According to r2SCAN+U, NiPbCs<sub>2</sub>F<sub>6</sub> (Fm-3m, no. 225) has a volume of 17.9 Å³ per atom.
According to r²SCAN, TaZn2 (P63/mmc) has a volume of 14.6 Å³ per atom.
According to r²SCAN, NbEu<sub>3</sub>O<sub>6</sub> (P2<sub>1</sub>/c, no. 14) has a volume of 14.3 Å³ per atom.
At the r2SCAN+rVV10 level, Bi<sub>2</sub>YNaCs<sub>2</sub> (Ibam, no. 72) shows a volume of 43.0 Å³ per atom.
At the r2SCAN+rVV10 level, WAg<sub>2</sub>Br<sub>6</sub> (C2/m, no. 12) shows a volume of 27.4 Å³ per atom.
At the r²SCAN level, Hf<sub>2</sub>KSe<sub>6</sub> (Immm, no. 71) shows a volume of 24.7 Å³ per atom.
At the r2SCAN+U level, MoO<sub>3</sub> (P4/nmm, no. 129) shows a volume of 14.2 Å³ per atom. Experiment gives MoO3 (Pnma) a volume of 12.68 Å³/atom (diffraction).
According to r2SCAN+rVV10, KTlPb2S3 (C2) has a volume of 27.6 Å³ per atom.
At the r2SCAN+rVV10 level, W<sub>4</sub>TbNa<sub>5</sub>O<sub>16</sub> (I4<sub>1</sub>/a, no. 88) shows a volume of 13.9 Å³ per atom.
At the r2SCAN+rVV10 level, TlTeO<sub>3</sub>F<sub>3</sub> (R3, no. 146) shows a volume of 13.8 Å³ per atom.
According to GGA-PBE, K2TiSe3 (Cmc2_1) has a volume of 31.1 Å³ per atom.
At the HSE level, MnSiF<sub>6</sub> (R-3, no. 148) shows a volume of 12.9 Å³ per atom.
At the GGA-PBE level, MnTa (Pm-3m, no. 221) shows a volume of 14.3 Å³ per atom.
According to r2SCAN+rVV10, MgNi2F6 (P42/mnm) has a volume of 10.9 Å³ per atom.
At the GGA-PBE level, Na<sub>2</sub>OHBr (P2<sub>1</sub>/m, no. 11) shows a volume of 21.0 Å³ per atom.
At the r2SCAN+rVV10 level, SO<sub>3</sub> (P3<sub>1</sub>, no. 144) shows a volume of 12.8 Å³ per atom. When SO3 (Pna21) is measured, the volume is 14.49 Å³/atom (diffraction).
At the r²SCAN level, MoCu<sub>3</sub>La<sub>4</sub>O<sub>12</sub> (R3m, no. 160) shows a volume of 15.1 Å³ per atom. Experiment gives MoCu3La4O12 (Pm) a volume of 14.90 Å³/atom (153 K, diffraction).
According to r²SCAN, NiReHfLu (F-43m, no. 216) has a volume of 17.4 Å³ per atom.
According to r²SCAN, Be<sub>3</sub>Ti<sub>4</sub>Si<sub>3</sub> (Amm2, no. 38) has a volume of 13.2 Å³ per atom.
At the r²SCAN level, Cd<sub>5</sub>V<sub>2</sub>TiB<sub>4</sub> (P-6m2, no. 187) shows a volume of 13.8 Å³ per atom.
According to r²SCAN, LiMnVF6 (P42nm) has a volume of 11.6 Å³ per atom. As measured, it has a volume of 11.72 Å³/atom (293 K, diffraction).
According to HSE06+D3, Al4SiAs2S (I-42m) has a volume of 21.5 Å³ per atom.
At the r²SCAN level, Zr<sub>5</sub>Sb<sub>3</sub> (P6<sub>3</sub>/mcm, no. 193) shows a volume of 22.6 Å³ per atom.
At the r²SCAN level, Ga<sub>2</sub>Mn<sub>2</sub>LiAs<sub>4</sub> (C2, no. 5) shows a volume of 21.6 Å³ per atom.